formula, symmetry, case, method, result, experiment
Sr2PtGa, R3m, -, GGA-PBEsol, logarithmic average phonon frequency ω_log 8.2 meV; λL (clean limit) 57 nm; clean-limit coherence length 4906 nm; electron–phonon coupling constant times mean square phonon energy 48 meV², -
Li₂W₄O₁₃, C2, -, r²SCAN, net magnetization 0.00 μ_B/atom, -
KMgBr₂Cl, Cmcm, -, r²SCAN+rVV10, net magnetization 0.00 μ_B/atom, -
BaPt, P63/mmc, -, r²SCAN+rVV10, net magnetization 0.00 μ_B/atom, -
Li3P2, Immm, -, r²SCAN, energy above the lowest-energy combination of other phases 43 meV/atom; electronic density of states at the Fermi level N(EF) 0.21 per eV per atom, -
K₂AlBiH₂, Imm2, -, r²SCAN, E_f -0.40 eV per atom, -
HgSeO₂F, P1̄, -, r²SCAN+rVV10, E_f -0.97 eV per atom, -
La3Th, Pm-3m, -, GGA-PBEsol, net magnetization 0.00 μ_B/atom, -
Cs₂Sn₂O₃, I2₁3, -, r²SCAN+rVV10, calculated density 5.18 g cm⁻³; energy above the lowest-energy combination of other phases -47 meV/atom; energy of cohesion 4.06 eV per atom, "Cs2Sn2O3 (orthorhombic, Pnma): density = 4.84 g/cm³"
rhombohedral lanthanum oxyfluoride, -, -, GGA-PBEsol, "theoretical smallest direct band-gap energy Eg,dir 4.21 eV", -
ZrSn₂O₆, Cmmm, -, r²SCAN, net magnetization 0.00 μ_B/atom, -
Lu5Si3, P63/mcm, -, r²SCAN, root-mean-square Fermi speed ⟨v_F²⟩^(1/2) 2.82 10⁵ m/s, -
Y2MgSn2, P4/mbm, "wavelength: 300, thickness: 10", GGA-PBE, C* 1; solar absorptance of a flat surface 48 %; visible light transmittance of a 10 nm thick film 24 %; spectral bandwidth of optical hyperbolicity 0.00 eV, -
LiSrH₂I, I4mm, -, r²SCAN, E_f -0.91 eV per atom, -
Tb₂Mg₃Si₃O₁₂, Iba2, -, r²SCAN, electronic part of the relative permittivity (εel) 3.18; minimum optical vibrational frequency 88 cm⁻¹; highest zone-centre vibrational frequency including the LO shift 1021 cm⁻¹; Reststrahlen band width (Re ε < 0) within 770–1250 cm⁻¹ 41 cm⁻¹, -
AgTmS2, I41md, -, "r²SCAN+rVV10, at 0 K, by one route", spontaneous polarization Ps 11.0 μC/cm², -
Hg₄B₆O₁₃, I4̄3m, -, r²SCAN, E_f -1.77 eV per atom, -
Sr(OH)2, Pnma, -, the Bethe-Salpeter equation (on r²SCAN's bands), "BSE-calculated electron–hole binding energy of the lowest-lying spin-singlet exciton 0.939 eV; energy of the first bright exciton relative to the lowest singlet exciton 0.000 meV; energy difference ΔE between the first non-dark singlet state and the lowest singlet state 0.000 meV; total oscillator strength density of the lowest-lying bright exciton 2.56 per nm³; oscillator strength f of the lowest-energy bright exciton, maximized over light polarization 7.7 per nm³; exciton singlet–triplet splitting 214.6 meV", -
Ga4SbAs2P, I-42m, temperature: 300, "self-consistent phonons (a learned potential corrected by r²SCAN, on DFT's structure as the potential relaxed it when warm)", "lowest static phonon frequency in the supercell at 300 K (SCPH, r2SCAN-corrected potential) 43 cm⁻¹; SCPH static frequency of the lowest cell-doubling phonon at 300 K with an r2SCAN-corrected MLIP 60 cm⁻¹; static ω(Γ) of the lowest optical branch at T = 300 K (SCPH, ML potential corrected to r2SCAN) 76 cm⁻¹; lowest optical ω_static(Γ), if polar (SCPH, 300 K, r2SCAN-corrected MLP) 76 cm⁻¹; degree of anharmonicity at 300 K (SCPH, machine-learned potential corrected to r2SCAN) 0.18; mean atomic volume at 300 K by SCPH with an r²SCAN-corrected machine-learned force field 23.63 Å³ per atom", -
Zr₅Sn₂C₃, R3̄m, -, "r²SCAN+rVV10, from the Fermi surface", mean plasma frequency 4.38 eV, -
LiRh₂Si₂, I4/mmm, -, r²SCAN, mean atomic volume 15.4 Å³ per atom, -
PbBeO2, C2221, -, DD-r²SCANH with spin-orbit coupling, DD-r2SCANH minimum direct gap minus fundamental gap 0.00 eV, -
two-layer pseudowollastonite (calcium metasilicate), C2/c, -, "a learned potential, harmonic, on a structure that the potential relaxed and DFT didn't", "frequency of the softest zone-centre optic mode with a machine-learning interatomic potential (negative when imaginary) 88 cm⁻¹; maximum phonon frequency at Γ from a machine-learned interatomic potential (no NAC) 1189 cm⁻¹; lowest vibrational wavenumber among modes that double the unit cell (machine-learned force field, negative when imaginary) 69 cm⁻¹; wavenumber of the largest imaginary mode from a machine-learned force field (written as negative, 0 if absent) 0 cm⁻¹; upper limit of the phonon spectrum predicted by an ML potential 1200 cm⁻¹; average phonon frequency from a machine-learning interatomic potential 459 cm⁻¹", -
BaAuIn3, I4mm, -, r²SCAN+rVV10, charge-current spin polarization Pj (majority spin positive) 0.0 %; root-mean-square Fermi speed ⟨v_F²⟩^(1/2) 8.75 10⁵ m/s; lowest Drude plasma frequency in any crystal direction 4.64 eV; ρλ figure of merit 16.1 10⁻¹⁶ Ω m²; ρλ figure of merit along the optimum axis 14.2 10⁻¹⁶ Ω m²; highest ρλ among the transport axes 21.7 10⁻¹⁶ Ω m², -
BiRhO₃, Cmcm, -, r²SCAN, calculated density 9.81 g cm⁻³; energy of cohesion 4.35 eV per atom, -
LiIrSb, F4̄3m, "wavelength: 633, thickness: 10", GGA-PBEsol, lowest of the three principal plasma energies 6.58 eV; median-to-maximum ratio of the plasma frequencies along the three principal axes 1; spectral width of the transparent region above the lowest plasmon frequency 0.00 eV; reflectance (633 nm) 62 %; Q_LSP (−ε′/ε″) at 633 nm 0.67; CIE L* 81, -
Ca₂Pd₂Si, Fdd2, -, r²SCAN, root-mean-square Fermi speed ⟨v_F²⟩^(1/2) 3.44 10⁵ m/s, -
wurtzite zinc selenide, P6₃mc, -, r²SCAN, mean atomic volume 22.8 Å³ per atom, volume = 22.39 Å³/atom (diffraction)
manganese disulfide, Pnnm, -, r²SCAN, calculated density 3.50 g cm⁻³; energy above the lowest-energy combination of other phases 90 meV/atom; energy of cohesion 3.74 eV per atom, "MnS2 (hauerite, Pa-3): density = 3.46 g/cm³ (from specific gravity)"
Sr5La2O4F8, P-1, no spin, r²SCAN+rVV10, "theoretical smallest direct band-gap energy Eg,dir 3.77 eV", -
Na2GeO3, Cmc21, -, r²SCAN, E_f -1.95 eV per atom, -
V₃AsN, Cmcm, -, r²SCAN+rVV10, plasma frequency along the direction where it is highest 3.18 eV; ratio of the largest to the intermediate principal plasma frequency 1.0, -